compound, symmetry, system, theory, volume [Å³/atom], experimental value
scandium aluminum oxide ScAlO3, "R3c, No. 161", biaxially strained by -0.8% in the (0001) plane, PET-MAD-S 1.6 (machine-learned potential), 9.7, "unstrained ScAlO3 (Pnma): volume = 9.30 Å³/atom (293 K, diffraction)"
tin germanide Sn5Ge11, "Pm, No. 6", biaxially strained by -0.8% in the (001) plane, PET-OMat-S (machine-learned potential), 27.5, -
FePtPdNi, Pmmm, -, DFT (PBE), 13.7, -
AlInGa2S6, R3, +3% uniaxial strain along [11-20], PBE+D3, 19.4, -
B2 AlRu, "Pm-3m, No. 221", -1% uniaxial strain parallel to [111], DFT-LDA, 12.8, unstrained AlRu (Pm-3m): volume = 13.39 Å³/atom (diffraction)
MnAl2O4 spinel, -, biaxially strained by -2.4% in the (001) plane, SevenNet-0 (machine-learned potential), 10.1, -
Mg2NiAgSb2, I-4c2, -, DFT (PBE), 20.6, -
magnesium cadmium telluride MgCdTe2, "R3m, No. 160", -, PBEsol+D3, 33.4, -
intermetallic MoAl2, "P4/mmm, No. 123", biaxially strained by +1.5% in the (001) plane, r2SCAN meta-GGA, 19.4, -
lanthanum yttrium oxide LaYO3, "P3m1, No. 156", biaxially strained by -3.6% in the (0001) plane, rev-vdW-DF2, 14.5, -
gold indium bromide AuInBr4, "R-3m, No. 166", -, PBE+D3(BJ), 27.9, -
Y2Al2GeSi, "Amm2, No. 38", at p = 16 GPa, PET-OMAD-S (machine-learned potential), 16.9, -
IrPtGeSi, Pmn21, -, DFT (PBE), 15.6, -
La4ZnAs4O, "P-43m, No. 215", -, SevenNet-l3i5+D3(BJ) (machine-learned potential), 24.7, -
TaSbS5, "Cmcm, No. 63", -, SevenNet-0 (machine-learned potential), 34.5, -
barium calcium titanium oxide BaCa2Ti3O9, "Cmmm, No. 65", -, DFT-LDA, 11.5, -
zinc cadmium oxide ZnCdO2, "P4/mmm, No. 123", -, DFT (PBE), 12.1, -
SnGeO4, "P21/c, No. 14", -, PET-MAD-S 1.6 (machine-learned potential), 10.6, -
hafnium tungsten carbide HfWC2, "R-3m, No. 166", biaxially strained by +2.4% in the (11-20) plane, r2SCAN meta-GGA, 11.6, -
intermetallic Ga3Li, "Pm-3m, No. 221", biaxially strained by -1.6% in the (111) plane, DFT-LDA, 15.3, -
cadmium mercury sulfide Cd3HgS4, "P3m1, No. 156", +2% uniaxial strain parallel to [11-20], DFT (PBEsol), 25.1, -
IrPt, R-3m, +3% biaxial strain in the (10-10) plane, DFT (PBEsol), 15.0, -
zirconium titanium nitride ZrTi7N8, "C2/m, No. 12", biaxially strained by +0.5% in the (001) plane, GFN1-xTB (tight binding), 9.3, -
scandium indium nitride ScInN2, "P4/mmm, No. 123", -, r2SCAN meta-GGA, 12.0, -